Computed values

PaAl3 (space group No. 221)
functional: DFT (r2SCAN)
incompressibility: 99 GPa

K3Cu3NiF12 (space group No. 166)
functional: DFT (r2SCAN)
cell volume per atom: 12.9 Å³/atom

Zn2Fe3O6 (space group No. 12)
functional: r2SCAN+U
largest site-resolved magnetic moment: 3.96 μB
μ0M: 0.60 T
energetic preference for ferromagnetism over the lowest-lying alternative ordering: -65 meV per magnetic atom

NaBa2InS4 (space group No. 40)
functional: hybrid DFT (HSE06)
calculated min. direct gap: 3.53 eV

La5Tl2PbN (space group I4/mcm)
functional: DFT-PBE
net spin moment: 0.00 μB per atom

BaAgSb (space group No. 194)
functional: DFT (r2SCAN)
D_calc: 6.38 g/cm³
signed distance to the hull of all other phases (positive above): -118 meV atom⁻¹
atomisation energy per atom: 3.42 eV per atom

MgH2F4 (space group P21/c), start: r²SCAN
functional: G0W0 from r2SCAN
minimum direct band gap Eg (G0W0 on r2SCAN): 13.28 eV
minimum direct gap minus fundamental gap from G0W0 on top of r2SCAN: 0.00 eV

LiFe4Al8 (space group No. 139)
functional: DFT (r2SCAN)
cell volume per atom: 14.3 Å³/atom

TiCrBeB2 (space group No. 136), no spin
functional: DFT (r2SCAN)
modulus of rigidity: 162 GPa
tensile modulus: 394 GPa

FeOsO4 (space group I41md)
functional: hybrid DFT (HSE06)
largest site-resolved magnetic moment: 3.97 μB
μ0M: 0.00 T
energetic preference for ferromagnetism over the lowest-lying alternative ordering: -82 meV per magnetic atom

FeAsP (space group No. 10)
functional: DFT (r2SCAN)
cell volume per atom: 13.8 Å³/atom

D019 Fe3Ga
functional: DFT (r2SCAN)
largest site-resolved magnetic moment: 2.61 μB
μ0M: 1.76 T
spin polarization ratio at the Fermi energy (absolute value): 22 %
energetic preference for ferromagnetism over the lowest-lying alternative ordering: 61 meV per magnetic atom
experiment: Fe3Ga (Fm-3m): ordered moment = 1.7 μB (for Fe)

BaSr2As2 (space group P-3m1), compare: mixture
functional: LDA against the same mixture
LDA decomposition energy (compound minus competing-phase mixture): 21 meV atom⁻¹

Cu2GeTe3 (space group Imm2)
functional: hybrid DFT (HSE06)
calculated band-gap energy: 0.00 eV

Cs3LaBi2 (space group No. 72)
functional: r2SCAN+rVV10
enthalpy of formation: -0.73 eV per atom

PO2Cl3 (space group No. 4)
functional: r2SCAN+D4
net spin moment: 0.00 μB per atom

HgCdTe2 (space group No. 115)
functional: r2SCAN+rVV10
negative of the reaction energy for O2 uptake: 3.63 eV per molecule
gravimetric O2 uptake in the first step: 8.4 %

LiTlCu2S2 (space group No. 129)
functional: DFT (r2SCAN)
enthalpy of formation: -0.58 eV per atom

NiSnF6 (space group No. 148)
functional: DFT (r2SCAN)
D_calc: 4.70 g/cm³
signed distance to the hull of all other phases (positive above): -69 meV atom⁻¹
atomisation energy per atom: 4.20 eV per atom

Cu3Au-type La3In, compare: elements
functional: DFT-PBEsol
GGA-PBEsol atomic volume: 30.61 Å³/atom
energy of formation ΔEf (GGA-PBEsol): -0.325 eV per atom
maximum atomic moment m_max at the PBEsol level: 0.00 μB
experiment: volume = 32.88 Å³/atom (diffraction)

RbSrCoH6 (space group No. 186)
functional: DFT-PBE
calculated band-gap energy: 2.23 eV

LiVWCl6 (space group P312)
functional: r2SCAN+U
calculated band-gap energy: 3.03 eV

NbCo2Pt (space group I-4m2)
functional: DFT (r2SCAN)
cell volume per atom: 13.6 Å³/atom

Li2MnCrO4 (space group No. 15)
functional: hybrid DFT (HSE06)
enthalpy of formation: -2.18 eV per atom

Rh4Si5 (space group No. 11)
functional: DFT (r2SCAN)
cell volume per atom: 14.1 Å³/atom

Rb2Mn3Te4 (space group No. 72)
functional: DFT-PBE
enthalpy of formation: -0.56 eV per atom

BaHgSe2 (space group No. 140)
functional: r2SCAN+rVV10
net spin moment: 0.00 μB per atom

BaNbO3Br (space group No. 107)
functional: r2SCAN+rVV10
D_calc: 5.36 g/cm³
signed distance to the hull of all other phases (positive above): 192 meV atom⁻¹
atomisation energy per atom: 6.00 eV per atom

NaCrF3 (space group No. 15)
functional: DFT (r2SCAN)
largest site-resolved magnetic moment: 3.06 μB
μ0M: 0.00 T
energetic preference for ferromagnetism over the lowest-lying alternative ordering: -6 meV per magnetic atom

W2N3 (space group No. 166)
functional: r2SCAN+rVV10
enthalpy of formation: -0.18 eV per atom

BaSi3 (space group No. 139), no spin
functional: DFT (r2SCAN)
calculated band-gap energy: 0.00 eV

La2Ir2Zn (space group No. 15)
functional: DFT (r2SCAN)
D_calc: 10.89 g/cm³
signed distance to the hull of all other phases (positive above): -15 meV atom⁻¹
atomisation energy per atom: 5.45 eV per atom
density of states at the Fermi energy: 0.38 per eV per atom